Computed values

compound & space group & system & method & remark & bulk modulus B$_{0}$ [GPa] & experiment \\
\hline
PtAl$_{2}$Fe$_{9}$ & P-3m1 & - & MACE-MPA-0 (machine-learned potential) & - & 153 & - \\
HfTi2Pd4Sb4 & Ama2 & - & PET-OMat-S (machine-learned potential) & - & 101 & - \\
Cd2SnS3 & C2/m & C2/m order & MACE-MPA-0 (machine-learned potential) & - & 63 & - \\
Mn$_{8}$CrVTi$_{6}$ & I4/mmm & - & PBEsol & - & 217 & - \\
RuO$_{2}$ & P4$_{2}$/mnm & - & MACE-MPA-0 (machine-learned potential) & - & 227 & bulk modulus 270 GPa (single crystal, high-pressure single-crystal X-ray diffraction) \\
Pd$_{4}$ScCa$_{2}$Ge$_{3}$ & P-4m2 & - & MACE-MPA-0 (machine-learned potential) & - & 78 & - \\
Cu$_{3}$Pt$_{2}$Co$_{2}$ & R3m & - & EAM (force field) & - & 162 & - \\
SrBa$_{2}$Br$_{6}$ & P-62m & - & HSE06 & - & 30 & - \\
ordered Cd$_{0.25}$Hg$_{0.75}$S$_{0.625}$Te$_{0.375}$ & P3m1 & - & PET-MAD-S 1.6 (machine-learned potential) & - & 46 & - \\
RuW$_{2}$ & P-3m1 & lattice fixed to that of V$_{2}$Ru & PBEsol & - & 574 & - \\
Cd4HgO5 & I4/m & - & SevenNet-0 (machine-learned potential) & - & 128 & - \\
InNiZrLi & P4$_{2}$22 & - & MACE-MPA-0 (machine-learned potential) & - & 77 & - \\
W$_{2}$Hf$_{2}$C$_{3}$ & C2/m & - & MACE-MPA-0 (machine-learned potential) & - & 224 & - \\
ordered V$_{2}$CSn$_{0.5}$Ge$_{0.5}$ & P-6m2 & - & PBEsol & - & 185 & - \\
Cd6Au & R-3 & - & r²SCAN & - & 52 & - \\
In$_{4}$Cu$_{2}$Ag & R-3m & - & PET-OMat-S (machine-learned potential) & - & 55 & - \\
Ga$_{5}$NiPdSr & Imm2 & - & PET-OMat-S (machine-learned potential) & - & 69 & - \\
La$_{2}$GeBr$_{2}$ & R-3m & - & rVV10 & - & 28 & - \\
Ta7Ni & Pm-3 & - & PBEsol & - & 209 & - \\
CuAg$_{8}$ & C2/m & - & PET-OMat-S (machine-learned potential) & - & 89 & - \\
Hg$_{2}$Cd$_{5}$S$_{7}$ & R3m & - & SevenNet-l3i5 (machine-learned potential) & - & 52 & - \\
InPdPtY & P6$_{3}$mc & - & MACE-MPA-0 (machine-learned potential) & - & 103 & - \\
Sc6TeO4 & C2/m & - & PBEsol & - & 114 & - \\
Y$_{3}$Si$_{2}$C$_{2}$ & I4/mmm & - & r²SCAN & - & 100 & - \\
Al$_{6}$CrZr & P4/mmm & - & PET-OMat-S (machine-learned potential) & - & 103 & - \\
CdSc2SnO6 & R3 & - & SevenNet-l3i5 (machine-learned potential) & - & 154 & - \\
SnSi$_{5}$ & C222 & - & GFN1-xTB (tight binding) & - & 80 & - \\
Au$_{3}$Hf$_{5}$ & P4/mmm & - & MACE-MPA-0 (machine-learned potential) & - & 142 & - \\
InRuF$_{6}$ & R-3m & - & PBEsol & not the ground state & 14 & - \\
Al$_{2}$Ba$_{2}$O$_{5}$ & P4/mmm & at p = 20 GPa & PBEsol & - & 222 & - \\
Pd$_{3}$W & Pm-3n & - & PBEsol & - & 252 & - \\
Ti4FeCo3 & I4/mmm & I4/mmm order with 50% unlike pairs & PET-OMat-S (machine-learned potential) & - & 157 & - \\